Crystal; Space group; Case; expt.; Method; Remark; Result
Ti2Cr; Cmcm; -; -; DFT-HSE06; -; ΔHf 0.39 eV atom⁻¹
Y2RuNiZn; Imm2; -1% biaxial strain in the (001) plane; -; DFT-r2SCAN; -; "electronic density of states near the Fermi level (within about 0.2 eV) 0.594 states/eV per atom; energy difference ΔE with respect to the unstrained lattice 1.676 meV per atom; average in-plane normal stress (+ tensile, − compressive) -1.557 GPa"
Tl₄Pt₂S₂TeSe; Cm, No. 8; fixed Cs₄Pt₂S₂TeSe cell; -; PET-OMAD-S (machine-learned potential); -; lowest zone-center optical phonon frequency (negative if imaginary) 15.49 1/cm
Y₃AsTe₂; P3̄m1, No. 164; biaxial ε∥ = +1.5%, (0001) plane; -; PET-OMat-S (machine-learned potential); -; "energy difference ΔE with respect to the unstrained lattice 2.403 meV per atom; average in-plane normal stress (+ tensile, − compressive) 0.964 GPa"
L12 Pd₃Cu; -; -; -; DFT-HSE06; -; electronic density of states near the Fermi level (within about 0.2 eV) 0.688 states/eV per atom
SrPbTeO₆; P312, No. 149; shear strain of +1.5% between the [0001] and [112̄0] directions; -; DFT-PBEsol; -; static relative permittivity 11.1
β-BeO; -; biaxial ε∥ = -1.2%, (100) plane; unstrained BeO (wurtzite, P63mc): band gap 10.6 eV; rSCAN; -; calculated direct band gap 8.218 eV
Ca3AlGa2Si2NbO14; C2; -; -; AM05; -; calculated electronic band gap 3.78 eV
ordered Mg₀.₇₅Zn₀.₂₅O; Pm3̄m, No. 221; -1.5% [111] uniaxial strain; -; DFT-PBEsol; -; calculated direct band gap 3.372 eV
V₃Mo₂; R3̄m, No. 166; -; -; PBEsol+DMFT; -; calculated electronic band gap 0.00 eV
Sn3Si4C3; R3m; -; -; HISS; -; calculated electronic band gap 0.00 eV
Zn₃N₂; P6₃/mmc, No. 194; -; Zn3N2 (cubic, Ia-3): density 6.4 g/cm³ (calculated from unit cell); DFT-r2SCAN; -; "calculated density 6.397 g/cc; mean NN distance 2.020 Å; lattice constant a 3.366 Å; c 11.86 Å; first-shell ⟨d⟩ at the Zn site 2.076 Å"
Ni₆InSb; P6̄m2, No. 187; -; -; MACE-MPA-0 (machine-learned potential); -; volume per atom 12.9 Å3/atom
AgZn₂InSe₄; I4̄2m, No. 121; -; -; AM05; -; ΔHf -0.52 eV atom⁻¹
Sr₃ZnN₂O; P4/mmm, No. 123; -; -; DFT-PBEsol; -; "mh* (harmonic average over directions) 0.633 m_0; G_Hill 43.79 GPa; VRH Young's modulus 110.8 GPa; elastic stiffness c11 136.5 GPa; elastic stiffness c12 40.66 GPa"
GaAl₂BSb₄; Pm, No. 6; -; -; DFT-HSE06; -; ΔHf -0.03 eV atom⁻¹
CdAl₂GeN₄; I4̄2m, No. 121; -; -; DFT-PBEsol; doubtful; mh* (harmonic average over directions) 2.142 m_0
Ga₇N₃As₄; R3, No. 146; -; -; PET-OMat-S (machine-learned potential); -; "G_Hill 55.67 GPa; VRH Young's modulus 138.0 GPa; elastic stiffness c11 174.6 GPa; elastic stiffness c12 50.73 GPa; elastic stiffness c13 38.94 GPa; elastic stiffness c33 187.8 GPa"
Ti₄C₃; I4/mmm, No. 139; -; -; r2SCAN+D3(BJ); -; ΔHf -0.94 eV atom⁻¹
Al₃PAs₂; P3m1, No. 156; +1% [11̄00] uniaxial strain; -; DFT-r2SCAN; -; "lattice constant a 3.992 Å; c 9.696 Å; calculated density 3.270 g/cc; mean NN distance 2.414 Å; shortest As–X distance (X in the first shell) 2.442 Å; longest As bond length in the first coordination shell 2.457 Å"
BaYZn; P4/mmm, No. 123; -; -; DFT (LDA); -; ΔHf -0.06 eV atom⁻¹
Ce2O2Te; P-3m1; -; -; MACE-MPA-0 (machine-learned potential); -; "G_Hill 46.77 GPa; VRH Young's modulus 117.1 GPa; elastic stiffness c11 123.4 GPa; elastic stiffness c12 43.27 GPa; elastic stiffness c13 56.27 GPa; elastic stiffness c33 155.5 GPa"
FeCo4Al3; P4/mmm; on the lattice of FeCo4Ga3; -; MACE-MPA-0 (machine-learned potential); -; lowest zone-center optical phonon frequency (negative if imaginary) 114.1 1/cm
Cd₂HgMgS₄; Pmm2, No. 25; -; -; DFT-PBEsol; without LO-TO splitting; top zone-centre optical mode 339 1/cm
TiPt₅P; P4/mmm, No. 123; shear strain of +1.5% between the [110] and [001] directions; -; DFT-PBEsol; without LO-TO splitting; top zone-centre optical mode 357 1/cm
B₃Al₄P₃As₄; R3m, No. 160; -; -; PET-OMAD-S (machine-learned potential); -; incompressibility 91 GPa
YbNi₂Si₂; I4/mmm, No. 139; -; -; DFT-PBEsol; without LO-TO splitting; top zone-centre optical mode 383 1/cm
Sc2Cu3RhSi4; C222; -; -; DFT-PBEsol; -; ΔHf -0.67 eV atom⁻¹
YZrCu2Ga2; P-6m2; -; -; DFT (LDA); -; electronic density of states near the Fermi level (within about 0.2 eV) 0.808 states/eV per atom
Cd₄HgS₄Te; Imm2, No. 44; biaxial ε∥ = -1%, (001) plane; -; DFT-HSE06; without LO-TO splitting; top zone-centre optical mode 281 1/cm
Li2Ag2TiSe4; C222; -; -; r2SCAN+rVV10; -; mh* (harmonic average over directions) 0.637 m_0
Sc₄Se₄TeS; C2/m, No. 12; -; -; DFT-r2SCAN; -; ΔHf -1.88 eV atom⁻¹